Computed values

Q: What does DFT-r2SCAN give for lanthanum nickel ruthenium arsenide (LaNiRuAs2) in P4/nmm, No. 129?
A: The principal EFG component V_zz at the La site is -4.86 ×10²¹ V/m², the η of the EFG at La is 0.00, the magnitude of C_Q(La) is 24.2 MHz, the highest zero-field quadrupole resonance frequency of the La nuclei is 5.19 MHz, the principal EFG component V_zz at the Ni site is -0.88 ×10²¹ V/m² and the η of the EFG at Ni is 0.00.

Task: estimate the DFT-r2SCAN result for titanium iron gallium boride (Ti2Fe5GaB2) in P4/mbm, No. 127.
Answer: magnitude of C_Q(Ga) 3.37 MHz, highest zero-field quadrupole resonance frequency of the Ga nuclei 1.68 MHz, principal EFG component V_zz at the B site -0.33 ×10²¹ V/m², η of the EFG at B 0.43, magnitude of C_Q(B) 0.324 MHz and highest zero-field quadrupole resonance frequency of the B nuclei 0.167 MHz

Task: estimate the r2SCAN+U result for samarium chromium oxide (SmCrO3) in Pnma, No. 62.
Answer: bulk modulus divided by modulus of rigidity 1.98, compressional wave velocity 6.77 km/s, shear sound velocity 3.72 km/s, mean acoustic wave velocity 4.15 km/s, Debye temperature 550 K and minimal lattice thermal conductivity (k_min) 1.6 W/(m K)

Q: What does r2SCAN+rVV10 give for sodium telluride (NaTe6) in C2/c, No. 15?
A: The atomic volume is 33 A^3/atom.

Task: estimate the r2SCAN+U result for MnCrGeO6 in P4_2nm, No. 102.
Answer: ΔE_hull 21 meV/atom and mass density 5.44 g cm⁻³

Task: estimate the DFT-r2SCAN result for strontium rhodium silver antimonide (Sr2Rh4AgSb3) in P-4m2, No. 115.
Answer: C_abs/V of a small sphere in water (400–700 nm) 24 μm²/μm³ and C_abs/V of a small sphere in water (700–1350 nm) 7.4 μm²/μm³

Q: What does r2SCAN shifted to the HSE06 gap give for RbIrPoO6 in P312, No. 149?
A: The index of refraction at 589 nm for light polarized perpendicular to the c-axis is 1.99 and the RI at 589 nm (along c) is 2.71.

Task: estimate the DFT-HSE06 result for C6H8AuN3 in C2/m.
Answer: computed smallest valence-to-conduction band separation at the same k-point 2.42 eV, bandgap calculated with spin–orbit coupling (SOC) 2.24 eV and computed direct band gap with SOC 2.24 eV

Q: What does DFT-r2SCAN give for La2IrO5 in I4/m?
A: The Bader volume averaged over La sites is 18.2 Å^3, the Bader volume averaged over Ir sites is 14.4 Å^3 and the Bader volume averaged over O sites is 13.9 Å^3.

Task: estimate the r2SCAN+rVV10 result for strontium bismuth tin sulfide (SrBi2SnS6) in R3, No. 146.
Answer: energy spacing of the two uppermost valence bands 0.53 eV

Q: What does DFT-r2SCAN give for the Sr-Ca-Pt compound Sr2Ca3Pt4 in P2_1/c, No. 14?
A: The intraband plasma frequency is 2.32 eV, the root-mean-square Fermi velocity is 3.80 ×10⁵ m/s, the resistivity–mean free path product (ρλ) is 37.6 ×10⁻¹⁶ Ω m², the minimum plasma energy ħω_p is 2.15 eV, the largest intraband plasma frequency is 2.61 eV and the electrical resistivity times electron mean free path (ρ·λ) for transport along the best axis is 30.0 ×10⁻¹⁶ Ω m².

Q: What does DFT-r2SCAN give for Mn6NiRh in P4/mmm?
A: The Bader volume averaged over Mn sites is 12.4 Å^3, the Bader volume averaged over Ni sites is 14.5 Å^3 and the Bader volume averaged over Rh sites is 18.8 Å^3.

Task: estimate the r2SCAN+rVV10 result for Rb2Mn3Se4 in Ibam.
Answer: net magnetic moment μ 0.0 μ_B/atom

Q: What does r2SCAN+U+rVV10 give for C4H4Mn3O10P2 in P-1, No. 2?
A: The elastic tensor component C24 is -9.7 GPa, the elastic tensor component C25 is 2.8 GPa, the elastic tensor component C26 is -3.4 GPa, the elastic tensor component C34 is -13.2 GPa, the elastic tensor component C35 is 1.5 GPa and the elastic tensor component C36 is 1.2 GPa.

Q: What does r2SCAN shifted to the HSE06 gap give for copper oxide (Cu2O) in Cmcm, No. 63?
A: The refractive index n (λ → ∞) is 2.53, the high-frequency dielectric constant is 6.43, the refractive index at 589 nm is 2.77, the long-wavelength birefringence is 0.027, the optical anisotropy Δn (589 nm) is 0.009 and the direct absorption onset at α = 1 μm⁻¹ is 2.41 eV.
Measurements on Cu2O (Pn-3m) find an electronic permittivity of 6.46. Measurements on Cu2O (cuprite, Pn-3m) find a refractive index of 2.85 (mean visible light, rounded).

Q: What does DFT-r2SCAN give for La3Hf2O4N3 in Imm2?
A: The electron effective mass m* is 1.20 m₀.